Simulation summary

crystal, symmetry, case, functional, V/N [Å³/atom], experiment
Zn2BeP2, I-42d, -, r2SCAN, 16.6, -
LuB3, Pmma, -, r2SCAN, 10.0, -
Ta2Zr3SiB8, P-6m2, -, r2SCAN, 10.8, -
RuNiHf2, Fm-3m, -, r2SCAN, 16.5, -
BePt2Ta, P4/mmm, -, r2SCAN, 13.7, -
HfPa2SiN2, I41/amd, -, r2SCAN, 15.7, -
Sr5Cd3Sb3F7, P4/nmm, -, r²SCAN+rVV10, 20.9, -
DyNi2Si, Pnma, -, r2SCAN, 14.9, -
zirconium mononitride, P63/mmc, -, r2SCAN, 12.1, ZrN (Fm-3m): volume = 11.99 Å³/atom (diffraction)
D023 ZrAl3, I4/mmm, -, r2SCAN, 17.2, volume = 17.28 Å³/atom (diffraction)
Sn2Ti6N, Fm-3m, -, r2SCAN, 16.1, -
Ga5Mn2, P4/mbm, -, r2SCAN, 14.8, "volume = 15.19 Å³/atom (293 K, diffraction)"
Pt10In3Sn3, R3m, -, r2SCAN, 19.3, -
Zr2GaInTe2, P-4m2, -, r2SCAN, 23.1, -
Sn3Zn8PbO16, P2, -, r2SCAN, 11.7, -
Si2H2Se3, P61, -, r2SCAN, 24.5, -
nickel, -, NM calculation, r2SCAN, 10.4, Ni (Fm-3m): volume = 10.94 Å³/atom (diffraction)
AlFeNa2O4, P21, -, r²SCAN+U, 12.9, -
Ga3Hf8Y, P4/mmm, -, r2SCAN, 20.4, -
Mo4Sr3O12, Im-3m, -, r2SCAN, 12.8, -
CoTaSi, Pnma, -, r2SCAN, 13.0, -
CoZr2, I4/mcm, -, r2SCAN, 18.6, volume = 18.62 Å³/atom (diffraction)
Ti6SnO, P63/m, -, r2SCAN, 15.9, -
Sr4PbTi3O12, P21, -, PBEsol, 12.5, -